According to r2SCAN meta-GGA, monoclinic O7Tl2U2 (space group C2/m) has a net magnetic moment μ of 0.00 Bohr magnetons per atom.
At the a learned potential, at 300 K with vibrations, on a structure that the potential relaxed and DFT didn't level, Zr5Sb3P (space group P63/mcm) shows a volume at room temperature from a machine-learned potential including vibrational effects of 20.66 A^3/atom.
At the r2SCAN+rVV10 level, cubic Cl6NaRb2Sb (space group Fm-3m) shows a mass per unit volume of 2.96 g/cm3 and an E_coh of 3.15 eV/atom.
At the r2SCAN+rVV10 level, rhombohedral PbTiO3 (lead titanate) (space group R3m) shows a lowest Γ-point optical vibrational wavenumber of 55 cm-1 and a highest optical phonon frequency for q → 0 including the nonanalytic term of 719 cm-1.
At the r2SCAN+rVV10 level, PbGe2Se2 (space group P-3m1) shows a net magnetic moment μ of 0.00 Bohr magnetons per atom.
According to r2SCAN+D4, monoclinic ordered I0.5Cl0.5O2 (space group C2/c) has an atomic volume of 19.2 A^3/atom.
At the r2SCAN meta-GGA level, monoclinic K2O3Pt (space group C2/m) shows a net magnetic moment μ of 0.00 Bohr magnetons per atom.
According to HSE06 hybrid DFT, zinc-blende CdTe (space group F-43m) has a heat of formation of -0.59 eV/atom. As measured, it has a formation enthalpy of -24.33 kcal/mol, or -0.5275 eV/atom (ZnS type, 298 K).
According to HSE06 hybrid DFT, cubic F2O3Si2 (space group P2_13) has a calculated minimum direct band gap of 8.30 eV.
At the r2SCAN+rVV10, with polar phonons by Feynman's polaron level, tetragonal BaIn2Te4 (space group I-4) shows a Fröhlich polaron mass for electrons of 0.296 m₀ and a m_pol* (large hole polaron) of 1.205 m₀.
At the HSE06 hybrid DFT level, hexagonal FK2PZn (space group P6_3/mmc) shows a calculated minimum direct band gap of 2.08 eV.
At the r2SCAN meta-GGA level, rhombohedral AuLuO2 (space group R-3m) shows a heat of formation of -2.42 eV/atom.
According to HSE06 hybrid DFT, KTlO (space group R3m) has a calculated minimum direct band gap of 2.79 eV.
According to r2SCAN+rVV10, NaCaSb (space group P4/nmm) has a mass per unit volume of 2.98 g/cm3 and an E_coh of 2.87 eV/atom.
According to PET-OMAD, anharmonic (SCPH), on a structure that the potential relaxed and DFT didn't, cubic AsO6ScSr2 (space group Fm-3m) (temperature: 300) has a minimum static SCPH frequency in the supercell at room temperature with a machine-learning interatomic potential of -21 cm-1, a static ω of the softest cell-doubling phonon (T = 300 K, SCPH, ML potential) of 65 cm-1, a degree of anharmonicity at room temperature with zero-point vibrations included (SCPH, ML potential) of 0.22, a dynamical stabilization temperature (SCPH, machine-learned potential) of 370 K and a MLIP-based SCPH anharmonicity σ at room temperature excluding zero-point fluctuations of 0.21.
According to r2SCAN meta-GGA, tetragonal Hg26Pb15Se11 (space group P4/mmm) has a mass per unit volume of 10.59 g/cm3, an energy relative to competing phases of 23 meV/atom, an E_coh of 1.84 eV/atom and a density of states at the Fermi level of 0.24 per eV per atom.
According to r2SCAN+rVV10, trigonal CuTe (copper monotelluride) (space group P-3m1) has an atomic volume of 23.5 A^3/atom. In experiments on CuTe (Pmmn), the volume is 21.37 Å³/atom (diffraction).
According to r2SCAN+rVV10, for the best-conducting or the mean polarisation, TlZrTe3 (space group Pmmn) has a lowest plasmon energy for the electric field along the most conductive direction or averaged over directions of 15.62 eV.
According to r2SCAN meta-GGA, orthorhombic YTaO4 (yttrium tantalate) (space group Cmc2_1) has a low-frequency dielectric constant of 29.9.
According to r2SCAN+rVV10, tetragonal LaScSi (space group I4/mmm) has an atomic volume of 25.4 A^3/atom.
At the r2SCAN meta-GGA level, tetragonal BaCdPb3 (space group I4mm) shows a net magnetic moment μ of 0.00 Bohr magnetons per atom.
At the r2SCAN meta-GGA level, corundum-type gallium oxide shows a bulk modulus B0 of 235 GPa. Measurements on Ga2O3 (R-3c) find a bulk modulus of 220 GPa (powder, synchrotron X-ray diffraction in a diamond-anvil cell).
According to r2SCAN meta-GGA, 2H-TaSe2 (space group P63/mmc) has a net magnetic moment μ of 0.00 Bohr magnetons per atom.
According to r2SCAN meta-GGA, SnWO4 (space group Pmmn) has a heat of formation of -1.98 eV/atom. In the lab, SnWO4 (phase not stated) shows a formation enthalpy of -1163 kJ/mol (298 K).
According to r2SCAN meta-GGA, trigonal NaSbF6 (sodium hexafluoroantimonate) (space group P312) has a mass per unit volume of 3.68 g/cm3, an energy relative to competing phases of -190 meV/atom and an E_coh of 3.84 eV/atom.
According to r2SCAN meta-GGA, tetragonal GeTeTh (space group I4/mmm) has an atomic volume of 27.5 A^3/atom.
At the PBEsol against the same mixture level, trigonal PbSnTe4 (space group P3m1) (compare: mixture) shows a PBEsol decomposition energy ΔE_decomp (compound minus competing-phase mixture) of 101 meV/atom.
At the r2SCAN meta-GGA level, Heusler AlIr2Mn (space group Fm-3m) shows a heat of formation of -0.75 eV/atom.
At the r2SCAN+rVV10 level, trigonal BrGaLa (space group P-3m1) shows a heat of formation of -1.51 eV/atom.
At the HSE06, of the electrons alone, at long wavelengths level, NaLi2BN2 (space group I4/mmm) shows a Δn of 0.232 and a refractive index (RI) of 1.787.
At the Boltzmann equation in r2SCAN level, monoclinic Ge2MgO6Sr (space group C2/c) (temperature: 300) shows a κl,avg (300 K, phonon BTE, r2SCAN) of 5.16 W/(m·K).
According to HSE06+D3, monoclinic BiCsF4 (space group P2_1) has a calculated band gap of 6.11 eV.